Within HSE03, TaRuCoGa in P-42m is found to have a density of states N(E) averaged over approximately E_F ± 0.4 eV of 0.241 states/eV per atom, a spin polarization ratio near the Fermi energy of 65.61 % and a maximum spin magnetic moment on a single atom of 1.528 μ_B. Within PBEsol, CaRhO6Br in P312 (+1.2% biaxial strain in the (0001) plane) is found to have an atomic volume of 13 Å³ per atom. La2Co4InGa3 in P-4m2 (+0.5% uniaxial strain along [001]) was studied in PBEsol, where its density of states N(E) averaged over approximately E_F ± 0.2 eV equals 0.639 states/eV per atom, its strain energy equals 0.094 meV per atom and its uniaxial stress (+ tensile, − compressive) equals 0.493 GPa. Within LAK, anticotunnite Li2O is found to have an electron effective mass m* of 0.87 m_e. Cu3O2 in R-3m was studied in LDA, where its net magnetization equals 0.0 μB/atom. Within BEEF-vdW, CoPt3 in Pm-3m (+0.75% uniaxial strain along [110]) (remark: doubtful) is found to have a density of states N(E) averaged over approximately E_F ± 0.2 eV of 1.392 states/eV per atom, a Fermi-surface average of v_F of 3.064 10⁵ m/s, a spin polarization ratio near the Fermi energy of -40.26 % and a strain energy of 0.580 meV per atom. Within LDA, α-O (at 1.5 GPa) is found to have a net magnetization of 1.0 μB/atom. C6H18N8O6S2 in P-1 was studied in r2SCAN+D3(BJ) (remark: doubtful: the cell isn't fully relaxed), where its electron effective mass m* equals 2.10 m_e. SrAg2SeTe in P3m1 (-3% biaxial strain in the (10-10) plane) was studied in HSE06, where its lattice parameter c equals 7.263 Å, its mass per unit volume equals 6.422 g cm⁻³, its mean nearest-neighbour (NN) spacing equals 2.833 Å, its shortest bond length from Te to its first coordination sphere equals 2.820 Å, its first-shell Te bond distance (max.) equals 2.840 Å and its out-of-plane strain normal to (10-10) equals 2.681 %. Pd2BiSbAs2 in P2_1 was studied in r²SCAN, where its mass per unit volume equals 9.020 g cm⁻³, its mean nearest-neighbour (NN) spacing equals 2.594 Å, its a equals 6.341 Å, its b-axis lattice constant equals 6.352 Å, its lattice parameter c equals 6.341 Å and its conventional-cell β equals 91.91 °. Y3Mn3Zn2N2 in R-3m was studied in r²SCAN, where its atomic volume equals 17 Å³ per atom. La2Mo2C3 in C2/m (+3% biaxial strain in the (100) plane) was studied in optB88-vdW, where its atomic volume equals 17 Å³ per atom. Ca2Al2Se3Te2 in P-3m1 was studied in DD-r2SCANH, where its calculated smallest direct gap equals 3.205 eV. Within PBEsol, Sc6ZrNb in Pmm2 is found to have a ΔE_f of 0.0 eV per atom. Within PBEsol+SOC, NdCuIn3 in I4mm is found to have a net magnetization of 0.7 μB/atom. Within PBEsol, NiIr2Cu3 in Pmmm is found to have an incompressibility of 237 GPa. HgTe in P6_3/mmc was studied in HSEsol, where its calculated electronic band gap equals 0.0 eV. In experiments on HgTe (F-43m), the band gap is 0 eV (a semimetal, at an unstated temperature). Within PBEsol, ordered Hf0.5Zr0.5GeAs in P4mm is found to have a density of states N(E) averaged over approximately E_F ± 0.2 eV of 0.341 states/eV per atom. Within PBEsol, Mn3P in Cmcm (-0.8% uniaxial strain along [010]) is found to have an a of 3.461 Å, a b-axis lattice constant of 14.71 Å, a lattice parameter c of 3.461 Å, a mass per unit volume of 7.381 g cm⁻³, a mean nearest-neighbour (NN) spacing of 2.252 Å and a shortest bond length from Mn to its first coordination sphere of 2.205 Å. Experimentally, unstrained Mn3P (I-4) has a density of 6.7 g/cm³. Within PBEsol+DMFT, NiCr2TiSe6 in R3 is found to have a largest persistent d-electron local moment in the paramagnet of 3.154 μ_B and a maximum short-time (τ = 0) d-shell moment of 3.382 μ_B. Within HSE06, GaVO4 in C2/m is found to have a calculated electronic band gap of 3.6 eV. LiCo3C in Pm-3m was studied in PBEsol+DMFT, where its largest persistent d-electron local moment in the paramagnet equals 0.564 μ_B, its maximum short-time (τ = 0) d-shell moment equals 1.499 μ_B and its quasiparticle mass enhancement equals 2.396. rhombohedral LaAlO3 in R-3c (+2% biaxial strain in the (10-10) plane, other dimensions held) was studied in r²SCAN, where its calculated smallest direct gap equals 4.374 eV. Experiment gives unstrained LaAlO3 (perovskite, R-3c) a band gap of 5.6 eV. Within PET-OMat-S (machine-learned potential), ordered MgHf0.5Zr0.5IrGa in P-4m2 is found to have a G_VRH of 40.12 GPa, a modulus of elasticity (Hill average) of 108.6 GPa, a C11 of 197.2 GPa, a C12 of 54.74 GPa, a C13 of 115.6 GPa and a C33 of 150.9 GPa.